Simulation summary

1. Hf2N [P42/mnm]: PBE volume per atom 15.5 A^3/atom
2. ordered Si$_{0.5}$Ge$_{0.5}$ [I-4m2, no. 119], m/n superlattice, m = 3, n = 3: PBE volume per atom 22.0 A^3/atom
3. ordered Sn$_{0.5}$Ge$_{0.5}$Te$_{0.5}$Se$_{0.5}$ [Cm, no. 8], m/n superlattice, m = 4, n = 4: PBE volume per atom 28.4 A^3/atom
4. Ni$_3$SeS [R3, no. 146], m/n superlattice, m = 1, n = 1: LDA volume per atom 13.2 A^3/atom
5. ordered Ba$_{0.5}$Sr$_{0.5}$O$_2$ [C2/m, no. 12], m/n superlattice, m = 2, n = 2: SevenNet-0 (machine-learned potential) volume per atom 20.0 A^3/atom
6. ordered TiW$_{0.5}$Mo$_{0.5}$Si$_2$ [Pmm2, no. 25]: PET-MAD-S 1.6 (machine-learned potential) volume per atom 14.5 A^3/atom
7. Pt3Pb2TeS [R3m]: MACE-MPA-0 (machine-learned potential) volume per atom 23.6 A^3/atom
8. HfSi2C3 [P63mc]: PBEsol volume per atom 12.0 A^3/atom
9. rock-salt TiN: LAK volume per atom 9.8 A^3/atom; vs experiment: volume = 9.49 Å³/atom (diffraction)
10. LiNbO3-type LiTaO$_3$: PET-MAD-S 1.6 (machine-learned potential) volume per atom 10.5 A^3/atom; vs experiment: volume = 10.57 Å³/atom (293 K, diffraction)
11. ordered Mo$_{0.5}$W$_{0.5}$N [P3m1, no. 156], m/n superlattice, m = 2, n = 2: PBE volume per atom 10.2 A^3/atom
12. ordered ZnS$_{0.5}$Te$_{0.25}$Se$_{0.25}$ [I-42m, no. 121]: Stillinger-Weber (force field) volume per atom 22.8 A^3/atom
13. GdScO3 [P-3m1], 2 + 2 superlattice: MACE-MPA-0 (machine-learned potential) volume per atom 12.8 A^3/atom; vs experiment: GdScO3 (Pnma): volume = 12.47 Å³/atom (diffraction)
14. LaThAg$_4$ [P6/mmm, no. 191], m/n superlattice, m = 1, n = 1: r2SCAN volume per atom 23.7 A^3/atom
15. NbWS2Te2 [R3m], 1 + 1 superlattice: PBE+D3(BJ) volume per atom 20.9 A^3/atom
16. HgZnSeTe [Pmm2]: PET-OMAD-S (machine-learned potential) volume per atom 28.2 A^3/atom